Calculated properties

Compound, Symmetry, System, observed, Method, Remark, Result
Nb₅Mn intermetallic, #65, -, -, MS-PBEl, -, electronic density of states near the Fermi level (within about 0.4 eV) 0.993 states/eV per atom
barium copper arsenide (BaCuAs), #63, -, -, r2SCAN, doubtful: the gap is so narrow that the bands may be crossed or inverted, calculated band gap 0.10 eV
vanadium tungsten boride (VWB₄), #47, "superlattice, 1/1 stacking", -, PET-MAD-S 1.6 (machine-learned potential), -, isotropic shear modulus μ (Hill approximation) 175.4 GPa; E_VRH 427.3 GPa; isotropic Poisson ratio (VRH) 0.218; longitudinal wave speed cL in a polycrystal 7.208 km/s; polycrystalline transverse sound velocity 4.329 km/s; θD^el 706.4 K
Ca6SiGeO2, P4/mmm, 1 + 1 superlattice, -, MS1, -, atomic volume 21.4 A^3/atom
Co₃Pt intermetallic, #123, -, -, PBEsol, -, longitudinal wave speed cL in a polycrystal 5.549 km/s; polycrystalline transverse sound velocity 3.003 km/s; θD^el 439.0 K
aluminum antimonide, #194, -, AlSb (F-43m): volume = 28.86 Å³/atom (diffraction), sX-LDA, -, atomic volume 22.2 A^3/atom
gold manganese rhodium sulfide (Au₂MnRhS₄), #13, "superlattice, 2/2 stacking", -, r2SCAN, -, electronic density of states near the Fermi level (within about 0.4 eV) 0.304 states/eV per atom; spin polarisation in the vicinity of the Fermi level 41.35 %; largest on-site spin moment 3.448 μ_B
Au₂InSn intermetallic, #187, "superlattice, 1/1 stacking", -, PBEsol, -, K0 92 GPa
tin telluride (Sn₃Te), #123, -, -, HSE06, doubtful: it includes the strain energy of another functional's geometry, formation energy -0.02 eV/atom
MgCdScN, P2/c, 2 + 2 superlattice, -, HSE06, -, electronic density of states near the Fermi level (within about 0.4 eV) 0.331 states/eV per atom
BaSrSn2N4, P2221, 2 + 2 superlattice, -, HSE06, -, atomic volume 17.7 A^3/atom
Cu₃Al intermetallic, #59, -, -, HSE06, -, calculated band gap 0.00 eV
YNi2In, Pmma, -, -, MS-PBEl, -, calculated band gap 0.00 eV
ordered Si₀.₅Ge₀.₅O₂, #82, "superlattice, 1/1 stacking", -, HSE06, -, atomic volume 15.8 A^3/atom
VCrN, P-31m, 2 + 2 superlattice, -, TASK, -, electronic density of states near the Fermi level (within about 0.4 eV) 0.843 states/eV per atom
magnesium manganese tungsten oxide (MgMnW₂O₈), #2, "superlattice, 2/2 stacking", -, HISS, not the ground state, net spin moment 0.42 Bohr magnetons per atom
Ti₂Al₃Pt₃ intermetallic, #166, "superlattice, 1/1 stacking", -, EAM (force field), -, isotropic shear modulus μ (Hill approximation) 41.24 GPa; E_VRH 113.7 GPa; isotropic Poisson ratio (VRH) 0.378; longitudinal wave speed cL in a polycrystal 4.589 km/s; polycrystalline transverse sound velocity 2.032 km/s; θD^el 271.9 K
Co₂NiCuAl₂In₂, #25, "superlattice, 1/1 stacking", -, LDA, -, net spin moment 0.00 Bohr magnetons per atom
Ba2Sr2AgAuO4F2, Cm, 2 + 2 superlattice, -, r2SCAN, doubtful, hole effective mass (harmonic mean over directions) 6.278 m₀
CoPdNi6Ge4, P4mm, 1 + 1 superlattice, -, PET-OMat-S (machine-learned potential), -, K0 166 GPa
wurtzite germanium carbide, -, -, -, MACE-MPA-0 (machine-learned potential), -, atomic volume 12.4 A^3/atom
TiIr₅ intermetallic, #65, -, -, r2SCAN, -, a 3.847 angstrom; unit-cell parameter b 11.63 angstrom; lattice parameter c 3.852 angstrom; density 19.45 g/cc; average nearest-neighbor distance 2.711 angstrom; mean interatomic distance between titanium and its 12 nearest neighbouring atoms 2.724 angstrom
SmSc₂Pd₃ intermetallic, #123, -, -, LDA, -, electronic density of states near the Fermi level (within about 0.4 eV) 1.944 states/eV per atom; spin polarisation in the vicinity of the Fermi level 69.45 %; largest on-site spin moment 5.612 μ_B
TiW intermetallic, #221, -, -, r²SCAN+SOC, -, atomic volume 15.8 A^3/atom
scandium gallium niobium oxide (ScGaNb₂O₈), #3, "superlattice, 1/1 stacking", -, HSE06, -, mean interatomic distance between scandium and its 6 nearest neighbouring atoms 2.105 angstrom; mean interatomic distance between gallium and its 6 nearest neighbouring atoms 2.017 angstrom
HfTiCu₃ intermetallic, #11, "superlattice, 2/2 stacking", -, SevenNet-0 (machine-learned potential), -, formation energy -0.13 eV/atom
Ru₃AsP, #156, "superlattice, 1/1 stacking", -, PBEsol, -, electronic density of states near the Fermi level (within about 0.4 eV) 0.665 states/eV per atom
ordered Sn₀.₅Ge₀.₅SiC, #25, "superlattice, 2/2 stacking", -, HSE06, -, calculated band gap 0.00 eV
BaAu₂AlGa intermetallic, #25, "superlattice, 1/1 stacking", -, HSE06, doubtful: it includes the strain energy of another functional's geometry, formation energy -0.58 eV/atom
CdTiGa₂ intermetallic, #123, -, -, MACE-MPA-0 (machine-learned potential), -, isotropic shear modulus μ (Hill approximation) 49.69 GPa; E_VRH 127.3 GPa; elastic stiffness c11 151.0 GPa; elastic stiffness c12 62.37 GPa; elastic stiffness c13 72.21 GPa; elastic stiffness c33 156.8 GPa
ordered MnCo₂Si₀.₅Ge₀.₅, #123, "superlattice, 1/1 stacking", -, PBEsol+DMFT, -, largest local d moment surviving at long times in the paramagnet 3.370 μ_B; maximum equal-time d-shell moment 3.553 μ_B
Hf4Co2NiPd, Pmm2, 1 + 1 superlattice, -, HSE06, doubtful: it includes the strain energy of another functional's geometry, formation energy -0.38 eV/atom